First-principles data

Na3Li(SO4)2·6H2O (space group R3c) by r²SCAN+D3 => second-order elastic constant C33 62.0 GPa, second-order elastic constant C44 15.3 GPa, second-order elastic constant C66 17.6 GPa
titanite-type CaSi₂O₅ by RPBE => second-order elastic constant C33 321 GPa, second-order elastic constant C44 37.1 GPa, second-order elastic constant C66 85.7 GPa
olivine Mg₂SiO₄ by r²SCAN+D3 => second-order elastic constant C33 343 GPa, second-order elastic constant C44 86.8 GPa, second-order elastic constant C66 73.2 GPa
rhombohedral Bi₂Se₃ by optB86b-vdW => second-order elastic constant C33 37.8 GPa, second-order elastic constant C44 23.0 GPa, second-order elastic constant C66 29.5 GPa
cubic Y2O3 (space group Ia-3) by HSE => second-order elastic constant C33 226 GPa, second-order elastic constant C44 76.4 GPa, second-order elastic constant C66 76.4 GPa; vs lab value: C44 74.6 GPa (cubic)
pyrite FeS₂ by rVV10 => second-order elastic constant C33 362 GPa, second-order elastic constant C44 102 GPa, second-order elastic constant C66 102 GPa; vs lab value: C44 105 GPa (pyrite, single crystal)
rhombohedral Sb₂Te₃ by PBE0 => second-order elastic constant C33 9.8 GPa, second-order elastic constant C44 4.1 GPa, second-order elastic constant C66 24.9 GPa
NaCl-type YbSe by vdW-DF-cx => second-order elastic constant C33 160 GPa, second-order elastic constant C44 29.9 GPa, second-order elastic constant C66 29.9 GPa
zinc-blende HgSe (space group F4̄3m, no. 216) by HSE => second-order elastic constant C33 62.6 GPa, second-order elastic constant C44 24.3 GPa, second-order elastic constant C66 24.3 GPa; vs lab value: C44 22.7 GPa (ultrasonic wave velocities)
beta-brass (CuZn) (space group Pm3̄m, no. 221) by LAK => second-order elastic constant C33 136 GPa, second-order elastic constant C44 94.2 GPa, second-order elastic constant C66 94.2 GPa; vs lab value: C44 82.2 GPa (beta-brass, single crystal, 298 K, ultrasonic pulsing)
pyrochlore-type La₂Zr₂O₇ by BLYP => second-order elastic constant C33 254 GPa, second-order elastic constant C44 81.5 GPa, second-order elastic constant C66 81.5 GPa
Cs₂CuCl₄ (space group Pnma, no. 62) by SCAN => second-order elastic constant C33 26.7 GPa, second-order elastic constant C44 2.3 GPa, second-order elastic constant C66 4.6 GPa